DFT results

When ZrGaAl in Cmmm, #65 is calculated with r²SCAN, the average volume per atom is 18 A^3/atom.
We ran r²SCAN on BaLaPd6 in P4/mmm and found that its E$_{form}$ is -0.6 eV per atom.
We ran r2SCAN+U on Ba7Cu4Ir4SbO24 in P1 and found that its bulk modulus B is 113 GPa.
We ran r2SCAN+U on lanthanum cobaltite in P$\bar{1}$, #2 and found that its E$_{form}$ is -2.5 eV per atom. In the lab, LaCoO3 (R-3c) shows a formation enthalpy of -1232 kJ/mol, or -2.554 eV/atom (powder, 298.15 K, acid solution calorimetry).
We ran r²SCAN on Ag$_4$Au$_4$As in I4/mmm, #139 and found that its shear modulus is 21 GPa and its Young's modulus (Y) is 59 GPa.
When BaCaSiO4 in P3 is calculated with HSE, the calculated band gap is 6.3 eV.
We ran r²SCAN on ScTi$_3$Ni$_{12}$ in Im$\bar{3}$m, #229 and found that its average volume per atom is 12 A^3/atom.
We ran a learned potential, on a structure that it relaxed and DFT didn't on β-diniobium carbide in P$\bar{3}$1m, #162 (partner: Cu(111), face: (0 0 1)) and found that its work of adhesion to Cu(111) from a machine-learning potential (structure relaxed with the potential, not with DFT) is 4.02 J/m^2.